Calculated properties

* MnNi₂Sb (P4/mmm, #123), P4/mmm order with 67% unlike pairs: LDA magnetic moment 0.66 Bohr magnetons per atom [lab value: MnNi2Sb (Fm-3m): saturation moment per atom = 0.8175 μB (low-temperature magnetization)]
* L10 FeNi (P4/mmm, #123), started as Cmmm: PBEsol magnetic moment 1.59 Bohr magnetons per atom [lab value: Fe0.5Ni0.5 (alloy, Fm-3m): saturation moment per atom = 1.56 μB (single crystal, 300 K, disordered, volume magnetization)]
* Cs₄S₅V₂ (Cm, #8): LDA magnetic moment 0.36 Bohr magnetons per atom
* AuCrTe₂ (P3̄m1, #164): PBE magnetic moment 0.00 Bohr magnetons per atom
* NbO₄V (Pmma, #51), +3% uniaxial strain along [010]: PBEsol magnetic moment 0.27 Bohr magnetons per atom
* Cr₂Fe₂TiZr (Amm2, #38), -3% biaxial strain in the (010) plane, other dimensions held: PBE magnetic moment 0.23 Bohr magnetons per atom
* Se₄SnV (P3̄m1, #164), +1.5% biaxial strain in the (0001) plane: LDA magnetic moment 0.19 Bohr magnetons per atom
* BiFe₂O₆Ti (R3, #146), at 1.5 GPa: LDA (remark: not the ground state) magnetic moment 0.90 Bohr magnetons per atom
* TaCr4C5 (R-3m), spins alternating (11-20) planes: PBE magnetic moment 0.00 Bohr magnetons per atom
* LiCaCrF6 (P-31c), spins ferromagnetic: HSE06 magnetic moment 0.33 Bohr magnetons per atom
* GaMnPt (P6₃/mmc, #194), -1.6% biaxial strain in the (0001) plane: optB86b-vdW magnetic moment 1.13 Bohr magnetons per atom [lab value: unstrained GaMnPt (Ni2In type, P63/mmc): saturation moment per atom = 1.05 μB (powder, magnetometry)]
* Ag₄MnO₆V (C2/c, #15): r2SCAN magnetic moment 0.33 Bohr magnetons per atom
* CdCuGeSiO6 (R3): PBEsol+D3(BJ) magnetic moment 0.10 Bohr magnetons per atom
* ReSSe (P-6m2), on the lattice of WSSe: PBE+D3(BJ) magnetic moment 0.06 Bohr magnetons per atom
* Ba₃FeNiO₆ (R3̄c, #167): r2SCAN magnetic moment 0.36 Bohr magnetons per atom
* LaMnRuSi₂ (I4̄m2, #119), +3% uniaxial strain along [100], other dimensions held: r2SCAN magnetic moment 0.53 Bohr magnetons per atom
* Mn₃Pt₂Si (I4̄2d, #122): PBE magnetic moment 0.00 Bohr magnetons per atom
* Co₂Fe₃Ni₇ (Pmmm, #47), -2% biaxial strain in the (001) plane: PBE magnetic moment 1.30 Bohr magnetons per atom
* S₄SnV (Cmmm, #65), at 1.5 GPa: AM05 magnetic moment 0.17 Bohr magnetons per atom
* CoFeGa₂ (P4/mmm, #123): WC magnetic moment 0.08 Bohr magnetons per atom
* O₅VW (Pmn2₁, #31), spins ferromagnetic: PBEsol magnetic moment 0.12 Bohr magnetons per atom
* CoFe₂In (P4/mmm, #123): revPBE magnetic moment 1.58 Bohr magnetons per atom
* Fe₂Mn₂Ni₅Pt (P4mm, #99), +0.5% uniaxial strain along [001]: PBEsol magnetic moment 1.60 Bohr magnetons per atom
* MnO2 (P42nm), +1% uniaxial strain along [110]: mBJ magnetic moment 0.00 Bohr magnetons per atom
* O₆Pb₂TaTi (P4/mmm, #123), -0.5% uniaxial strain along [100]: PBEsol (remark: doubtful) magnetic moment 0.05 Bohr magnetons per atom
* magnesium chromite (I4₁/amd, #141), +1% biaxial strain in the (001) plane: PBEsol magnetic moment 0.00 Bohr magnetons per atom
* ordered MnSe₀.₅Te₀.₅ (P6̄m2, #187), -1.6% biaxial strain in the (0001) plane: r2SCAN magnetic moment 0.00 Bohr magnetons per atom
* iron monosilicide (P6/mmm, #191): PBEsol magnetic moment 0.55 Bohr magnetons per atom [lab value: FeSi (phase not stated): saturation moment per atom = 0.1 μB (5 K, disordered alloy, per Fe atom, magnetisation measurements)]
* Sr2TiFeO6 (P4/mmm): r²SCAN+rVV10 magnetic moment 0.38 Bohr magnetons per atom
* CoLi₃O₈P₂ (P2₁/m, #11): PBE+U magnetic moment 0.00 Bohr magnetons per atom
* Fe₂Mn (I4/mmm, #139): WC (remark: doubtful) magnetic moment 0.68 Bohr magnetons per atom
* β-FeB (Pnma): PBEsol magnetic moment 0.59 Bohr magnetons per atom [lab value: saturation moment per atom = 0.56 μB (FeB type, bulk magnetic measurements)]